Calculated properties

We ran DFT (r2SCAN) on AgHgTh (P6$_{3}$/mmc) (remark: the magnetic order is undecided) and found that its net magnetic moment μ is 0.00 μB per atom.

When Na2O3Ti (cubic, Fm-3m) is measured, the formation enthalpy is -1552.7 kJ/mol (298 K). When Na$_{2}$O$_{3}$Ti (R-3) is calculated with DFT (r2SCAN), the E$_{f}$ is -2.60 eV per atom.

We ran DFT (r2SCAN) on AgBiO$_{2}$ (P2$_{1}$/m) and found that its high-frequency dielectric constant ε$_{∞}$ is 5.72, its lowest zone-center optical phonon frequency is 56 cm^-1, its maximum zone-center phonon frequency with LO-TO splitting is 627 cm^-1 and its average frequency of the IR-active modes is 94 cm^-1.

When NaS$_{2}$Se$_{4}$Th$_{2}$ (Immm) is calculated with r²SCAN+rVV10, from the optical spectrum, the intraband plasma frequency is 4.13 eV.

We ran r²SCAN with independent particles and r²SCAN's gap, at 2000 nm on Na$_{2}$PtTe$_{2}$ (Cmc2$_{1}$) (gap: own, wavelength: 2000, thickness: 500) and found that its index of refraction n for 2000 nm light is 3.06 and its birefringence at 2000 nm is 0.888.

We ran DFT (r2SCAN) on NaRbTe (Pnma) and found that its clamped-ion permittivity ε$_{∞}$ computed with the r2SCAN functional is 4.06.

When ClI$_{2}$In (I4/mmm) is calculated with r²SCAN+rVV10, the E$_{f}$ is -0.73 eV per atom.

We ran DFT (r2SCAN) on AlB$_{4}$Sc (Pbam) and found that its volume per atom is 9.3 A^3/atom.

When N$_{3}$OsSr$_{2}$ (Imm2) is calculated with rev-vdW-DF2, the calculated density is 7.00 g/cm³, the E$_{hull}$ (compound itself excluded from the hull) is -16 meV atom⁻¹ and the D(E$_{F}$) is 0.07 per eV per atom.

When Sr3UO6 (P21/c) is calculated with DFT (r2SCAN), the calculated density is 6.13 g/cm³, the E$_{hull}$ (compound itself excluded from the hull) is 6 meV atom⁻¹ and the cohesive energy per atom is 6.14 eV per atom.

We ran DFT (r2SCAN) on Na5H(OH)4 (C2) and found that its E$_{f}$ is -1.27 eV per atom.

We ran DFT-PBEsol on V2CoB (Cmcm) and found that its net magnetic moment μ is 0.35 μB per atom.

We ran r²SCAN, from the optical spectrum on SrSbSeIF (P4/nmm) and found that its intraband plasma frequency is 5.39 eV.

When Na2CdSe2 (P-4m2) is calculated with r²SCAN+rVV10, the E$_{f}$ is -0.93 eV per atom.

When Cu4SI2 (P-3m1) is calculated with r²SCAN+D4, the net magnetic moment μ is 0.00 μB per atom.

We ran DFT (r2SCAN) on PRe (Pnma) and found that its net magnetic moment μ is 0.00 μB per atom.

We ran DFT (r2SCAN) on GeLiPtRh (F-43m) and found that its net magnetic moment μ is 0.00 μB per atom.

When PdSeS (P212121) is calculated with r²SCAN+rVV10, the wavenumber of the softest optical phonon is 23 cm^-1 and the maximum zone-center phonon frequency with LO-TO splitting is 383 cm^-1.

When AlF$_{4}$Li (F-43m) is calculated with DFT (r2SCAN), the volume per atom is 22.4 A^3/atom.

When ClFMoO (Immm) is calculated with r²SCAN+rVV10, from the optical spectrum, the intraband plasma frequency is 3.63 eV.

We ran DFT (r2SCAN) on K$_{2}$O$_{7}$Sb$_{2}$Sr (C2/c) and found that its computed bandgap energy is 2.85 eV.

When PtSiTi (Pnma) is calculated with DFT (r2SCAN), the E$_{f}$ is -1.07 eV per atom.

We ran DFT (r2SCAN) on BaMgSn$_{3}$ (Pnma) and found that its volume per atom is 31.4 A^3/atom.

In experiments on AgReO4 (I41/a), the volume is 14.18 Å³/atom (297 K, diffraction). When AgReO4 (P42/m) is calculated with DFT (r2SCAN), the volume per atom is 24.8 A^3/atom.

When AsCa$_{2}$O$_{6}$Sc (R-3) is calculated with DFT (r2SCAN), the E$_{f}$ is -2.87 eV per atom.

We ran DFT (r2SCAN) on AlLiYZn (F-43m) and found that its calculated density is 3.97 g/cm³, its E$_{hull}$ (compound itself excluded from the hull) is 137 meV atom⁻¹, its cohesive energy per atom is 2.94 eV per atom and its D(E$_{F}$) is 0.37 per eV per atom.

When CuHoS$_{2}$ (Pnma) is calculated with DFT (r2SCAN) (remark: 4f moments left out), the net magnetic moment μ is 0.00 μB per atom.

When Al$_{3}$Hf$_{2}$ (Fdd2) is calculated with DFT (r2SCAN), the E$_{f}$ is -0.48 eV per atom.

When Ca4Ga2As2S3 (P-6m2) is calculated with DFT (r2SCAN), the E$_{f}$ is -1.66 eV per atom.

We ran r²SCAN+rVV10 on C$_{4}$O$_{7}$Ti$_{2}$ (Cmmm) and found that its calculated density is 2.64 g/cm³, its E$_{hull}$ (compound itself excluded from the hull) is 253 meV atom⁻¹ and its cohesive energy per atom is 6.45 eV per atom.

We ran r²SCAN+D4 on HLuS (P6$_{3}$/mmc) and found that its net magnetic moment μ is 0.00 μB per atom.

When AlOs$_{2}$Ti (Fm-3m) is calculated with phonons alone in PBEsol, at 300 K, the electron mean free path λ (300 K) is 6.2 nm.